Computed values

compound & symmetry & expt. & functional & volume per atom [Å³ per atom] \\
\hline
trigonal Mn$_2$PdO$_6$ & P$\bar{3}$1m, #162 & - & r2SCAN+U+rVV10 & 10.7 \\
monoclinic CsMn$_4$O$_8$ & C2/m, #12 & - & r2SCAN+U & 16.2 \\
C13H9BrO & P-1 & volume 10.97 Å³/atom (100 K, diffraction) & r2SCAN+rVV10 & 10.4 \\
tetragonal ScZr$_2$ZnN & P4/mmm, #123 & - & r2SCAN & 17.2 \\
Sc2Mg3Ag2Au & P-4m2 & - & r2SCAN & 19.4 \\
rhombohedral K$_3$PtIn$_3$O$_8$ & R$\bar{3}$m, #166 & - & r2SCAN & 15.0 \\
orthorhombic RbNa$_2$TiF$_6$ & Pnnm, #58 & - & r2SCAN+U & 15.2 \\
rhombohedral Ba$_3$Pt$_7$Al$_2$ & R$\bar{3}$m, #166 & - & r2SCAN & 20.4 \\
monoclinic Sr$_3$CaPu$_2$N$_6$ & C2/m, #12 & - & r2SCAN & 16.4 \\
KLaGa2I6 & R3 & - & r2SCAN+rVV10 & 43.1 \\
orthorhombic LiScPaSe$_4$ & Imma, #74 & - & r2SCAN+rVV10 & 26.6 \\
triclinic C$_{16}$H$_4$N$_2$S$_2$F$_6$ & P$\bar{1}$, #2 & volume 11.86 Å³/atom (93 K, diffraction) & r2SCAN+rVV10 & 11.5 \\
tetragonal Rb$_3$Mn$_2$I$_2$Br$_5$ & I4/mmm, #139 & - & r2SCAN+U+rVV10 & 33.8 \\
hexagonal Ti$_6$CoGe$_2$ & P$\bar{6}$2m, #189 & - & r2SCAN & 15.6 \\
Sr₂AgGaF₈ & C2/m & - & r2SCAN & 15.4 \\
tetragonal In$_2$SiTe & I$\bar{4}$2d, #122 & - & r2SCAN+rVV10 & 31.5 \\
FeAlSi & I4mm & - & r2SCAN & 12.1 \\
monoclinic Co$_3$OF$_5$ & Cm, #8 & - & r2SCAN+U & 11.3 \\
triclinic C$_6$H$_8$N$_{10}$O$_{10}$ & P$\bar{1}$, #2 & volume 10.11 Å³/atom (173 K, diffraction) & r2SCAN+rVV10 & 9.7 \\
triclinic C$_{26}$H$_{18}$Br$_2$Cl$_2$CuN$_4$O$_6$S$_2$ & P$\bar{1}$, #2 & - & r2SCAN+rVV10 & 11.2 \\
LiCu2F5 & Cmcm & - & r2SCAN+U & 11.9 \\
Nb2Mo3 & I4/mmm & - & r2SCAN & 16.5 \\
Mg2RhZn3 & R-3m & - & r2SCAN & 15.6 \\
monoclinic Sr$_3$Hf$_2$VO$_9$ & C2/m, #12 & - & r2SCAN+U & 13.1 \\
triclinic C$_3$H$_{11}$MnNO$_8$P$_2$ & P$\bar{1}$, #2 & volume 8.97 Å³/atom (293 K, diffraction) & r2SCAN+U+rVV10 & 8.7 \\
KAlGe3O8 & Cm & - & r2SCAN & 10.4 \\
NaCe2Se4 & I-42d & - & r2SCAN & 25.0 \\
orthorhombic SrMgPdZn$_2$ & Imm2, #44 & - & r2SCAN & 21.3 \\
CaGeBr4 & C2/m & - & r2SCAN+rVV10 & 30.6 \\
Ca3Mg2Ga4 & C2/m & - & r2SCAN & 24.0 \\
tetragonal Y$_2$MnPt$_9$ & P4/mmm, #123 & - & r2SCAN & 16.5 \\
Y4Au5In & P4/mmm & - & r2SCAN & 22.5 \\